Calculated properties

Crystal; Space group; Case; Functional; Remark; Result; measured
Co4CuS8Zn; #216; -; PET-OMat-S (machine-learned potential); -; "transverse elastic wave velocity in the polycrystal 2.840 km s⁻¹; Debye temperature derived from elastic moduli 379.6 K"; -
B2 AlFe; -; (110) slab, 8.0 Å film; LDA; -; magnetic moment per atom 0.63 μB/atom; -
indium(II) telluride; #160; 2D form, 2 layers; PBE+D3(BJ); -; calculated energy gap 0.96 eV; InTe (P63/mmc): band gap = 2.1 eV (film, 1 layer, scanning tunnelling spectroscopy)
1T-HfS2; P-3m1; sheet, 2 layers; LDA; -; ionization potential (IP) 6.50 eV; -
HfN5Ti4; #166; point defect Ta_Hf, 1 in 4; PBEsol; -; ΔE_sub 1.29 eV; -
cubic strontium titanium oxide; -; neutral point defect V_Ti, 35-atom cell, from the pure elements; PBEsol; -; ΔEf 15.45 eV; -
In2ScGaO6; R3; Cd substituting for Ga, 1 in 4; PBE; -; "net spin magnetic moment per cell 1 Bohr magnetons; maximum site-projected spin moment 0.100 Bohr magnetons"; -
In3Ga3SeS2Te3; -; sheet; PBE; -; calculated energy gap 0.21 eV; -
BCV; #187; (11-20) slab, 5.5 Å film; PBE; -; electron work function 4.99 eV; -
D023 HfAl3; I4/mmm; Ta substituting for Hf, 25% Ta; PBE; -; mean density of states in a window of roughly ±0.4 eV centred on EF 0.323 states/eV per atom; -
AlMg; #166; -; MACE-MPA-0 (machine-learned potential); -; formation energy 0.03 eV/atom; -
Rb2SnO2; P212121; (100) surface, 11.8 Å film; PBEsol; -; CBM depth below vacuum 1.06 eV; -
CoFeNi; #156; (11-20) slab, 3.8 Å film; PW91; -; electron work function 3.97 eV; -
GeLiTl; #186; (10-10) slab, 3.9 Å film; PBE; -; mean density of states in a window of roughly ±0.2 eV centred on EF 0.540 states/eV per atom; -
B3As2Sb; Imm2; -; MACE-MPA-0 (machine-learned potential); -; formation energy 0.16 eV/atom; -
CrB-type scandium monosilicide; -; (001) slab, 5.5 Å film; PBEsol; -; surface energy γ 1.68 J/m²; -
GaIn3Se2Te2; #8; 2D form, 1 layer; LDA; -; formation energy -0.33 eV/atom; -
monoclinic AlGaO3; -; (001) slab, 16.7 Å film; PBEsol; -; CBM depth below vacuum 4.78 eV; -
iron diantimonide; #58; (010) slab, 12.9 Å film; PBE; doubtful: it includes the strain energy of another functional's geometry; surface energy γ 1.03 J/m²; -
Ag3O4; P21/c; (010) surface, 13.8 Å film; LDA; -; electron work function 6.47 eV; -
chalcopyrite magnesium germanium diphosphide; -; -; HSE06@PBE; -; calculated smallest direct gap 2.151 eV; MgGeP2 (sphalerite, F-43m): band gap = 2.0 eV
AlGa5N6; #157; -; PBE; -; "a 5.547 Å; unit cell dimension c 5.211 Å; ρ 5.497 g/cm3; mean nearest-neighbour distance 1.940 Å; shortest interatomic distance d_min 1.904 Å"; -
rock-salt muriate of potash; -; (001) slab, 15.6 Å film; PBEsol; -; "mean nearest-neighbour distance 3.101 Å; film thickness (nucleus to nucleus) 12.51 Å"; -
FeRu; #12; -; PBE; doubtful: it includes the strain energy of another functional's geometry; formation energy 0.12 eV/atom; -
CdHgS2; P3m1; (11-20) surface, 6.2 Å film; HSE06@PBE; -; calculated energy gap 2.54 eV; -
Mg2O3Zn; #71; (001) slab, 18.1 Å film; SCAN; doubtful: it includes the strain energy of another functional's geometry; surface energy γ 2.34 J/m²; -
AgH4NaPd; #119; -; PBEsol; doubtful: the cell and its end members may not have kept one structure; energy of mixing ΔE_mix (reference states: Na2PdH4 and Ag2PdH4, both in space group I4/mmm) 7.217 meV atom⁻¹; -
GeS2Se4Sn2; -; neutral point defect V_S (next to 2 Ge and 1 Sn) in a sheet, 27-atom cell, from the pure elements; PBEsol; doubtful; ΔEf 0.82 eV; -
Hf3N5Zr2; #166; point defect O_N (site 1 of 3), 20% O; PBE; -; "a 3.221 Å; unit cell dimension c 39.87 Å; average distance from the dopant site to its 6 nearest neighbors 2.337 Å; ΔV_atom/V_atom 0.203 %"; -
BrCs2Na2P; #99; -; revPBE+D3(BJ); doubtful: it includes the strain energy of another functional's geometry; formation energy -0.82 eV/atom; -
C3Si2Ti; #119; neutral point defect V_Ti, 54-atom cell, from the pure elements; r²SCAN; doubtful; ΔEf 7.29 eV; -
HfSiO4; P21/c; (001) surface, 7.5 Å film; PBE; -; ionization potential (IP) 5.77 eV; -